DFT results

Task: estimate the GGA-PBE result for Sr2FeSO6 (space group Fm-3m) (remark: doubtful: it includes the strain energy of another functional's geometry).
Answer: formation enthalpy -1.77 eV per atom

Q: What does GGA-PBEsol give for ThCoSn4 (space group Cmcm) (remark: doubtful: it relaxed to a cell whose proportions differ from the given one's by over 8%)?
A: The elastic-constant Debye temperature T_D is 208.4 K.

As measured, Zr0.5Ti0.5O2 (alloy, Pbcn) at ambient pressure has a band gap of 3.65 eV (diffuse reflectance at room temperature).
Task: estimate the GW (G0W0@PBE) result for ordered Zr0.5Ti0.5O2 (space group P-4m2) (at 20 gigapascals).
Answer: computed lowest direct bandgap 4.064 eV

Task: estimate the PET-OMat-S (machine-learned potential) result for MnNiTe2 (space group R-3m).
Answer: volume per atom 20.8 Å³ per atom

Task: estimate the GFN1-xTB (tight binding) result for Ni3Si (space group Pm-3m) (+2.4% biaxial strain in the (111) plane).
Answer: lowest optical phonon frequency at Γ (imaginary shown as negative) -90.19 1/cm

Q: What does RPBE give for a sheet of ZrSnSe4 (+4.8% uniaxial strain in its plane, at right angles to a shortest lattice vector) (remark: doubtful)?
A: The work function is 5.84 eV.

Task: estimate the GGA-PBE result for TiHfCN (space group P4/mmm) (+1% biaxial strain in the (001) plane).
Answer: electronic density of states near the Fermi level (within about 0.2 eV) 0.296 states/eV per atom, average band velocity magnitude at E_F 6.628 10⁵ m/s, total energy per atom referenced to zero strain 4.158 meV/atom and ⟨σ_∥⟩ (tension positive) 6.025 GPa

Task: estimate the GGA-PBEsol result for CuAgInGaO4 (space group P3m1).
Answer: total DOS at the Fermi energy 0.048 states/eV per atom

Q: What does r²SCAN give for Cu2ZnSnS4 (space group I-42m) (+1.6% uniaxial strain along [001], other dimensions held)?
A: The average nearest-neighbor distance is 2.334 Å, the smallest first-neighbour distance of sulfur is 2.310 Å and the first-shell S bond distance (max.) is 2.447 Å.

Task: estimate the GGA-PBE result for MgZn4S5 (space group R3m).
Answer: formation enthalpy -0.92 eV per atom

Task: estimate the GFN1-xTB (tight binding) result for CoNi3Si8 (space group Pmmm) (-0.75% biaxial strain in the (001) plane).
Answer: total energy per atom referenced to zero strain 0.633 meV/atom and ⟨σ_∥⟩ (tension positive) -0.865 GPa

As measured, unstrained Se (gray (metallic), hexagonal, P3121) has a density of 4.81 g/cm³ (293 K). As measured, unstrained Se (metallic, hexagonal A8, P3121) has a = 4.364, c = 4.959 Å (298 K).
Task: estimate the r2SCAN+D3(BJ) result for t-selenium (biaxial ε_∥ = -1%, (0001) plane).
Answer: c 5.044 Å, density 4.931 g/cm^3, average nearest-neighbor distance 2.387 Å, smallest first-neighbour distance of selenium 2.387 Å, first-shell Se bond distance (max.) 2.387 Å and strain perpendicular to the (0001) plane 0.458 %

Q: What does vdW-DF-C09 give for CdCaH2F2 (space group Cmmm)?
A: The computed energy gap is 3.05 eV.

Task: estimate the non-SCC DFTB (tight binding) result for alpha-cristobalite silica (space group P41212) (biaxially strained by +2% in the (100) plane, cell otherwise fixed).
Answer: total energy per atom referenced to zero strain 1.622 meV/atom and ⟨σ_∥⟩ (tension positive) 0.970 GPa

Q: What does DFT-LDA give for a sheet of W2Se3Te (+0.8% biaxial strain in its plane)?
A: The hole eff. mass (directional harmonic avg.) is 0.391 m0.

Q: What does r²SCAN give for AgCuAl2 (space group P4mm) (in the AgCuIn2 lattice) (remark: doubtful)?
A: The average band velocity magnitude at E_F is 9.979 10⁵ m/s.

Q: What does optB88-vdW give for tantalum pentoxide (Ta2O5) (space group Pmm2) (shear strain of +2.25% between the [001] and [100] directions)?
A: The CBM effective mass is 0.57 m0.

Task: estimate the SevenNet-0 (machine-learned potential) result for ordered Mg0.75Zn0.25O (space group Cmmm).
Answer: volume per atom 9.8 Å³ per atom

Task: estimate the AM05 result for SrSiSb (space group R3).
Answer: computed energy gap 0.00 eV

Q: What does PBE+D3(BJ) give for Bi3SbTe6 (space group R3m) (biaxial ε_∥ = -2.4%, (0001) plane)?
A: The total energy per atom referenced to zero strain is 8.114 meV/atom and the ⟨σ_∥⟩ (tension positive) is -1.679 GPa.

Task: estimate the GGA-PBEsol result for a sheet of ZrNbSe2Te2.
Answer: electronic density of states near the Fermi level (within about 0.2 eV) 0.531 states/eV per atom

Task: estimate the revPBE result for Pb3Zr2SnO9 (space group P4/mmm) (at 4 GPa).
Answer: computed energy gap 2.50 eV

When Ni (Fm-3m) is measured, the ordered moment is 0.6 μB (for Ni, reduced to saturation at 0 K).
Task: estimate the PW91 result for fcc nickel.
Answer: electronic density of states near the Fermi level (within about 0.2 eV) 1.662 states/eV per atom, average band velocity magnitude at E_F 2.838 10⁵ m/s, spin polarisation in the vicinity of the Fermi level -79.26 % and highest spin moment of any atom 0.700 Bohr magnetons

Q: What does GW (G0W0@PBEsol) give for Sc2BiAlO6 (space group P-6m2) (at 16 GPa)?
A: The computed energy gap is 2.42 eV.

Task: estimate the PET-OMat-S (machine-learned potential) result for Pb7SeTe6 (space group C2/m) (biaxial ε_∥ = +1.6%, (001) plane).
Answer: volume per atom 35.2 Å³ per atom

Task: estimate the GGA-PBEsol result for GaAl4As4Bi (space group R3m) (remark: without LO-TO splitting).
Answer: highest optical phonon frequency at Γ 359 1/cm

Experiment gives In0.5Ga0.5N (alloy, wurtzite, P63mc) a band gap of 1.75 eV (film, 295 K, optical absorption).
Q: What does HSE06@PBE give for ordered In0.5Ga0.5N (space group P63mc)?
A: The computed lowest direct bandgap is 1.271 eV.

Q: What does r²SCAN give for ordered Si0.5Ge0.125Sn0.375 (space group Cm) (remark: doubtful: the gap is so narrow that the bands may be inverted)?
A: The CBM effective mass is 0.09 m0.

Task: estimate the MACE-MPA-0+D3(BJ) (machine-learned potential) result for BaPbTi2O6 (space group Pmm2) (remark: doubtful: it relaxed to a cell whose proportions differ from the given one's by over 8%).
Answer: volume per atom 13.0 Å³ per atom

Q: What does MACE-MPA-0 (machine-learned potential) give for ScCu2GaO4 (space group P312)?
A: The polycrystalline transverse sound velocity is 3.027 km/s and the elastic-constant Debye temperature T_D is 438.0 K.

Q: What does HSE06@PBE give for B3PAs2 (space group Imm2) (biaxial ε_∥ = +1.6%, (100) plane)?
A: The computed energy gap is 1.68 eV.

Q: What does GGA-PBEsol give for Ti2Ta2Si3Ge (space group Pmm2)?
A: The volume per atom is 15.3 Å³ per atom.